Compound & Space group & observed & Method & non-SOC r2SCAN band gap [eV] \\
\hline
orthorhombic Cs$_2$CuPS$_4$ & Fddd, #70 & - & r2SCAN meta-GGA & 1.74 \\
rhombohedral barium strontium sulfide (BaSrS$_2$) & R3m, #160 & - & r2SCAN meta-GGA & 2.76 \\
monoclinic cesium gallium bromide (Cs$_4$GaBr$_7$) & C2, #5 & - & r2SCAN meta-GGA & 2.98 \\
rhombohedral BaNiF$_6$ (barium hexafluoronickelate(IV)) & R-3m, #166 & - & r2SCAN meta-GGA & 2.40 \\
RhSbTe & Pca21 & - & r2SCAN meta-GGA & 0.41 \\
PbC2O4 & P-1 & - & r2SCAN meta-GGA & 3.12 \\
triclinic C$_{12}$H$_{20}$Cl$_2$ORuS & P-1, #2 & - & r2SCAN meta-GGA & 2.51 \\
hexagonal potassium cadmium telluride (K$_6$CdTe$_4$) & P6$_3$mc, #186 & band gap 2.51 eV (powder, optical) & r2SCAN meta-GGA & 2.03 \\
MgBe2As2 & P-3m1 & - & r2SCAN meta-GGA & 0.86 \\
AgAlO2 & P63/mmc & AgAlO2 (β, cristobalite type): band gap 2.83 eV & r2SCAN meta-GGA & 1.90 \\
trigonal Mg$_2$SeBr$_2$ & P-3m1, #164 & - & r2SCAN meta-GGA & 3.69 \\
trigonal Th$_2$N$_3$H & P3m1, #156 & - & r2SCAN meta-GGA & 1.78 \\
monoclinic HgCdPCl$_2$ & C2/m, #12 & - & r2SCAN meta-GGA & 2.41 \\
triclinic C$_{16}$H$_{14}$N$_2$O$_4$ & P-1, #2 & - & r2SCAN meta-GGA & 2.77 \\
hexagonal sodium barium palladium hydride (NaBaPdH$_3$) & P6$_3$/mmc, #194 & - & r2SCAN meta-GGA & 1.84 \\
rock-salt NaCl & Fm-3m & band gap 8.97 eV & r2SCAN meta-GGA & 5.97 \\
Ca2Cd2As3 & C2/m & - & r2SCAN meta-GGA & 0.64 \\
Ca2AuP & R3m & - & r2SCAN meta-GGA & 0.48 \\
rhombohedral silver gold sulfide (AgAu$_3$S$_2$) & R-3m, #166 & - & r2SCAN meta-GGA & 1.89 \\
RbTl(SH)2 & I4/m & - & r2SCAN meta-GGA & 2.39 \\
triclinic RbLaGe$_2$Cl$_8$ & P-1, #2 & - & r2SCAN meta-GGA & 3.86 \\
hexagonal MoTeS & P6$_3$mc, #186 & - & r2SCAN meta-GGA & 0.61 \\
monoclinic rubidium potassium chloride (Rb$_5$KCl$_6$) & C2/m, #12 & - & r2SCAN meta-GGA & 5.68 \\
Li2PbThSe4 & P2/m & - & r2SCAN meta-GGA & 1.52 \\
scheelite-type calcium molybdate & I4$_1$/a, #88 & band gap 4.76 eV (single crystal, optical absorption edge) & r2SCAN meta-GGA & 3.80 \\
trigonal Pb$_3$Zn$_3$WO$_6$(PO$_4$)$_2$ & P321, #150 & - & r2SCAN meta-GGA & 3.61 \\
Na2Pb3S4 & C2/m & - & r2SCAN meta-GGA & 1.66 \\
monoclinic NaMnO$_4$ (sodium permanganate) & P2$_1$/c, #14 & - & r2SCAN meta-GGA & 2.15 \\
tetragonal AgCuHgGeS$_4$ & I-4, #82 & - & r2SCAN meta-GGA & 0.27 \\
cubic cesium silver gallium chloride (Cs$_2$AgGaCl$_6$) & Fm-3m, #225 & - & r2SCAN meta-GGA & 1.46 \\
orthorhombic lanthanum yttrium selenide (LaYSe$_3$) & Pmmn, #59 & - & r2SCAN meta-GGA & 0.84 \\
monoclinic lanthanum niobium oxide (LaNb$_3$O$_9$) & C2/m, #12 & LaNb3O9 (perovskite): band gap 3.22 eV & r2SCAN meta-GGA & 2.32 \\